Computed values

## TiAl3 (P4/mmm)
GGA-PBEsol results
density ρ: 3.317 g/cm^3
mean distance to the closest neighbouring atom: 2.772 Å
unit-cell parameter a: 2.772 Å
c-axis lattice parameter: 8.388 Å
avg. NN distance at the Ti site (12 neighbors): 2.803 Å
measured: TiAl3 (I4/mmm): density = 3.36 g/cm³

## TiMo (Pm-3m)
GGA-PBEsol results
density ρ: 7.814 g/cm^3
mean distance to the closest neighbouring atom: 2.708 Å
unit-cell parameter a: 3.127 Å
avg. NN distance at the Mo site (8 neighbors): 2.708 Å

## CdHgSSe (P3m1)
GGA-PBEsol results
density ρ: 6.549 g/cm^3
mean distance to the closest neighbouring atom: 2.571 Å
unit-cell parameter a: 4.234 Å
c-axis lattice parameter: 6.925 Å
avg. NN distance at the Hg site (4 neighbors): 2.613 Å

## LiI (P63mc)
GGA-PBEsol results
density ρ: 3.495 g/cm^3
mean distance to the closest neighbouring atom: 2.743 Å
unit-cell parameter a: 4.496 Å
c-axis lattice parameter: 7.265 Å
avg. NN distance at the Li site (4 neighbors): 2.744 Å
measured: LiI (NaCl structure, Fm-3m): density = 4.061 g/cm³ (298 K, X-ray density, X-ray diffraction); LiI (P63mc): a = 4.514, c = 7.311 Å (film, X-ray diffraction)

## CdS (P63/mmc)
GGA-PBEsol results
density ρ: 6.018 g/cm^3
mean distance to the closest neighbouring atom: 2.712 Å
unit-cell parameter a: 3.806 Å
c-axis lattice parameter: 6.355 Å
minimum nearest-neighbour distance for Cd: 2.712 Å
measured: CdS (greenockite, P63mc): density = 4.9 g/cm³ (298 K)

## InGa2N3 (P3m1)
GGA-PBEsol results
density ρ: 6.454 g/cm^3
mean distance to the closest neighbouring atom: 1.968 Å
unit-cell parameter a: 3.290 Å
c-axis lattice parameter: 8.131 Å
avg. NN distance at the Ga site (4 neighbors): 1.980 Å

## Sc3SnC (Pm-3m)
GGA-PBEsol results
density ρ: 4.890 g/cm^3
mean distance to the closest neighbouring atom: 2.428 Å
unit-cell parameter a: 4.484 Å
avg. NN distance at the Sn site (12 neighbors): 3.171 Å
measured: a = 4.516 Å (cubic antiperovskite)

## YPtP (F-43m)
r²SCAN results
density ρ: 8.446 g/cm^3
mean distance to the closest neighbouring atom: 2.719 Å
unit-cell parameter a: 6.280 Å
avg. NN distance at the P site (4 neighbors): 2.719 Å

## Na2IBr (P4/mmm)
GGA-PBEsol results
density ρ: 3.525 g/cm^3
mean distance to the closest neighbouring atom: 3.094 Å
mean interatomic distance between iodine and its 6 nearest neighbouring atoms: 3.099 Å
mean interatomic distance between bromine and its 6 nearest neighbouring atoms: 3.099 Å

## InAlNSb (P3m1)
GGA-PBEsol results
density ρ: 5.396 g/cm^3
mean distance to the closest neighbouring atom: 2.156 Å
unit-cell parameter a: 3.878 Å
c-axis lattice parameter: 6.558 Å
avg. NN distance at the N site (4 neighbors): 2.194 Å

## Ta2Be (I4/mcm)
GGA-PBEsol results
density ρ: 14.20 g/cm^3
mean distance to the closest neighbouring atom: 2.509 Å
unit-cell parameter a: 5.985 Å
c-axis lattice parameter: 4.842 Å
avg. NN distance at the Be site (10 neighbors): 2.526 Å
measured: a = 5.99, c = 4.85 Å (CuAl2 type)

## beta-tin Si
GGA-PBEsol results
density ρ: 3.102 g/cm^3
mean distance to the closest neighbouring atom: 2.489 Å
unit-cell parameter a: 4.804 Å
c-axis lattice parameter: 2.605 Å
avg. NN distance at the Si site (6 neighbors): 2.528 Å
measured: Si (Fd-3m): density = 2.35 g/cm³ (298 K)

## CaNi2Ge2 (I4/mmm)
GGA-PBEsol results
density ρ: 6.243 g/cm^3
mean distance to the closest neighbouring atom: 2.494 Å
unit-cell parameter a: 4.029 Å
c-axis lattice parameter: 9.919 Å
avg. NN distance at the Ni site (4 neighbors): 2.334 Å

## zinc-blende GaAs (F-43m), (001) in-plane biaxial strain of -1.2%
GGA-PBEsol results
density ρ: 5.369 g/cm^3
mean distance to the closest neighbouring atom: 2.440 Å
shortest Ga nearest-neighbour distance: 2.440 Å
longest Ga–neighbour distance in the first coordination sphere: 2.440 Å
ε_zz (z normal to the (001) plane): 1.071 %
measured: unstrained GaAs (cubic, F-43m): density = 5.32 g/cm³ (298 K)

## B19 MoIr (Pmma)
GGA-PBEsol results
density ρ: 16.48 g/cm^3
mean distance to the closest neighbouring atom: 2.701 Å
unit-cell parameter a: 4.409 Å
lattice constant b: 2.745 Å
c-axis lattice parameter: 4.797 Å
avg. NN distance at the Mo site (12 neighbors): 2.737 Å
measured: a = 4.429, b = 2.752, c = 4.804 Å (polycrystal, X-ray powder diffraction, on the paper's own axes)

## CdZnS2 (P3m1)
GGA-PBEsol results
density ρ: 4.580 g/cm^3
mean distance to the closest neighbouring atom: 2.373 Å
unit-cell parameter a: 3.938 Å
c-axis lattice parameter: 6.532 Å
avg. NN distance at the Cd site (4 neighbors): 2.492 Å